At the PBEsol level, full-Heusler Fe2TiSi shows a ΔE_f of -0.81 eV atom⁻¹. At the r²SCAN level, MgGeO3 [R3] (R3 order with 88% unlike pairs) (remark: doubtful) shows a harmonic mean of the directional hole effective masses of 2.402 m₀. At the PBEsol level, Bi2Ag2CuFr3 [C2/m] (C2/m-type order, 33% pairs of dissimilar atoms) shows an average volume per atom of 37.5 Å³/atom. At the B3LYP level, stannite Cu2ZnSiTe4 [I-42m] shows a theoretical lowest direct bandgap of 1.243 eV. Experimentally, it has a band gap of 1.47 eV (tetragonal). According to r²SCAN, CuAl2 [I4/mmm] has a density of states within about 0.2 eV of the Fermi energy of 0.331 states/eV per atom, a mean carrier speed at the Fermi energy of 11.71 10⁵ m/s, a shear modulus (VRH average) of 29.30 GPa, an isotropic Young's modulus in the Voigt–Reuss–Hill (VRH) scheme of 80.77 GPa and a Poisson's ratio ν_H in the Hill approximation of 0.378. Measurements on CuAl2 (I4/mcm) find a shear modulus of 41.4 GPa (4.2 K, ultrasonic pulse-echo) and a Poisson's ratio of 0.34. Measurements on CuAl2 (theta phase, I4/mcm) find a Young's modulus of 109.9 GPa (4.2 K, pulse-echo-overlap ultrasound). At the PET-OMat-S (machine-learned potential) level, GaCuSe2 [P4_2/m] shows an average volume per atom of 29.4 Å³/atom. Experiment gives GaCuSe2 (I-42d) a volume of 21.76 Å³/atom (293 K, diffraction). At the PET-OMAD-S (machine-learned potential) level, TaTi4C5 [I4/m] shows an average volume per atom of 10.1 Å³/atom. At the TM level, ZnCN2 [R-3m] (remark: doubtful) shows a harmonic mean of the directional hole effective masses of 0.889 m₀. According to SevenNet-0 (machine-learned potential), InAlPSb [P3m1] has a shear modulus (VRH average) of 18.14 GPa, an isotropic Young's modulus in the Voigt–Reuss–Hill (VRH) scheme of 48.56 GPa, an elastic constant C11 of 77.78 GPa, an elastic constant C12 of 39.65 GPa, an elastic constant C13 of 33.16 GPa and an elastic constant C33 of 83.39 GPa. At the r²SCAN level, CoNi3Ag2 [P3m1] shows a magnetic moment of 0.64 μB per atom. At the PBEsol level, AgCo [R-3m] (at 6 GPa) shows a relative volume change of -3.472 %. According to r²SCAN, Ca3SeTe2 [P-3m1] has a Debye temperature Θ_D from the average sound velocity of 279.4 K. According to PET-MAD-S 1.6 (machine-learned potential), ordered Hf0.5Ti0.5GeO4 [I-4] ((001) plane strained biaxially by +1.6%, remaining dimensions unchanged) has a total energy per atom referenced to zero strain of 9.551 meV per atom and an average in-plane stress (tensile positive) of 9.334 GPa. At the GLLB-SC level, CdP2 [Pna2_1] (at 3 GPa) shows a theoretical lowest direct bandgap of 2.734 eV. Measurements on CdP2 (P43212) at ambient pressure find a band gap of 2.02 eV (single crystal, 293 K). At the PBEsol level, Ni3Pt3Co [Imm2] (lattice fixed to that of CoAu3Ni3) shows a magnetic moment of 0.72 μB per atom. According to PBEsol, Cu10Ni5Co [Cmmm] has an average volume per atom of 10.9 Å³/atom. According to PBEsol, ScSrS2 [P4/mmm] has an average volume per atom of 21.5 Å³/atom. At the HSE06 level, SnMn3 [P6_3/mmc] (shear strain of +2.4% between the [0001] and [1-100] directions) shows a theoretical energy band gap of 0.00 eV. According to PET-OMat-S (machine-learned potential), SnNi3 [P6_3/mmc] has an average volume per atom of 12.9 Å³/atom. When it is measured, the volume is 12.89 Å³/atom (diffraction). According to PBEsol, AlZnCo2Ir2Ti2 [P-4m2] has a bulk elastic modulus of 221 GPa. At the HSE06 level, a sheet of GeBiSbS4 shows an average nearest-neighbour interatomic distance of 2.568 Å, a geometric thickness (center to center of the outermost atoms) of 10.36 Å, a unit-cell parameter a of 3.856 Å, a cell length b of 6.785 Å and an average distance from the S site to its first coordination shell of 2.847 Å. According to optB86b-vdW, CrTa2Te6 [C2/m] has a magnetic moment of 0.31 μB per atom. At the r²SCAN level, NiPtCoSi3 [Pmm2] ((100) biaxial strain, ε = -1%) shows a density of states within about 0.2 eV of the Fermi energy of 0.526 states/eV per atom, a total energy per atom referenced to zero strain of 0.829 meV per atom and an average in-plane stress (tensile positive) of -0.795 GPa. At the rMGGAC level, BP [P42/mnm] shows a theoretical lowest direct bandgap of 1.757 eV. Experiment gives BP (F-43m) a smallest direct gap of 4.25 eV (film, photo- and electroreflectance).